* rhombohedral ordered In0.75Ga0.25S (space group R3m, no. 160): rVV10 C13 15.21 GPa, C33 39.49 GPa, C44 10.46 GPa, isotropic Poisson ratio (VRH) 0.276
* Ru5Ni (space group P4/mmm): r2SCAN formation energy from the elements 0.15 eV/atom
* α-V2O5 (space group Pmmn), -1% biaxial strain in the (001) plane: r2SCAN low-frequency dielectric constant 14.9 [measured: unstrained V2O5 (Pmmn): static permittivity = 13.8]
* trigonal ScRb2CsP2O8 (space group P-3m1, no. 164): SevenNet-l3i5 (machine-learned potential) cell volume per atom 16.1 Å3/atom
* monoclinic Al3GaPAs3 (space group Cm, no. 8), -1% equibiaxial strain in (010): GFN1-xTB (tight binding) cell volume per atom 21.7 Å3/atom
* Na2Ag2Br3I (space group C2): r2SCAN average ε_∞ 3.068, long-wavelength refractive index n_∞ averaged over polarisation directions 1.752
* monoclinic gallium(II) sulfide (space group C2/m, no. 12): PET-MAD-S 1.6+D3(BJ) (machine-learned potential) (remark: without LO-TO splitting) highest Γ-point phonon frequency 386 1/cm [measured: GaS (layered hexagonal, P63/mmc): highest zone-centre phonon = 359 cm⁻¹ (Raman spectroscopy)]
* GeSSe (space group Cc): r2SCAN theoretical bandgap 2.41 eV
* tetragonal Ga2In2BAs5 (space group I-4m2, no. 119): PET-OMAD-S (machine-learned potential) bulk modulus B_0 67 GPa
* trigonal TiGe2O6 (space group P-31m, no. 162): r2SCAN electron effective mass 1.35 m₀
* BaCu2HfS4 (space group I222), -2.4% uniaxial strain along [100]: PBEsol lowest zone-center optical phonon frequency (negative if imaginary) -33.35 1/cm, average ε_∞ 7.328, long-wavelength refractive index n_∞ averaged over polarisation directions 2.707
* tetragonal ordered Li2S0.5Se0.5 (space group P4/mmm, no. 123): LDA formation energy from the elements -1.37 eV/atom
* LiO (space group P-6m2): r2SCAN cell volume per atom 8.1 Å3/atom [measured: LiO (P63/mmc): volume = 8.47 Å³/atom (diffraction)]
* Heusler TiMnCo2 (space group Fm-3m, no. 225): PBEsol+DMFT theoretical bandgap 0.00 eV
* monoclinic W2TiO8 (space group C2/m, no. 12): rVV10 lowest zone-center optical phonon frequency (negative if imaginary) 54.88 1/cm
* monoclinic TlHgCuTe3 (space group Cm, no. 8): PBEsol cell volume per atom 31.8 Å3/atom